Calculated properties

SnSSe (space group P3m1)
functional: PBE0@PBE
calculated VBM–CBM gap: 1.77 eV
expt.: SnSSe (alloy, P-3m1): band gap 1.59 eV (nanostructure, diffuse reflectance)

YIn2Al2N5 (space group Cm, #8)
functional: HSE06@PBE
calculated VBM–CBM gap: 2.15 eV

InGa3S4 (space group P3m1)
functional: HSE06@PBE
calculated VBM–CBM gap: 2.02 eV

Fe3Cu3Se4 (space group Cm, #8)
functional: PBE
calculated VBM–CBM gap: 0.00 eV

WSeTe, sheet, +1% uniaxial strain along a shortest lattice vector
functional: HSE06@PBE
calculated VBM–CBM gap: 1.83 eV

V4CN3 (space group P3m1, #156), at 3 GPa
functional: r2SCAN
calculated VBM–CBM gap: 0.00 eV

Co6ZrSiGe5 (space group P6mm, #183), (0001)-plane biaxial strain: -1.5%
functional: PBEsol
calculated VBM–CBM gap: 0.00 eV

MgSn4O5 (space group P63mc)
functional: HSE06@PBE
calculated VBM–CBM gap: 1.11 eV

Sc2Ge2Te5 (space group P-3m1, #164), uniaxial [0001] strain of -3.6%
functional: HSE06
calculated VBM–CBM gap: 0.86 eV

CdHgAsI (space group R3m), +2.25% biaxial strain in the (11-20) plane, other dimensions held
functional: PBE
calculated VBM–CBM gap: 0.00 eV

HfSi4CGe4 (space group R3m, #160)
functional: MS2
calculated VBM–CBM gap: 0.00 eV

ScLuO3 (space group P3m1, #156)
functional: HSE06
calculated VBM–CBM gap: 5.41 eV

titanium dioxide (TiO2) (space group P6_222, #180), at 6 GPa
functional: LDA
calculated VBM–CBM gap: 3.66 eV
expt.: TiO2 (anatase, I41/amd) at ambient pressure: band gap 3.18 eV

BiAlO3 (space group R3m, #160)
functional: GW (G0W0 from PBEsol)
calculated VBM–CBM gap: 3.48 eV

Au2AgBi (space group P-6m2, #187), same cell size and shape as Au2AgSn
functional: PBE
calculated VBM–CBM gap: 0.00 eV

Sc2GeSiO7 (space group Cm), on the lattice of In2GeSiO7
functional: WC
calculated VBM–CBM gap: 4.16 eV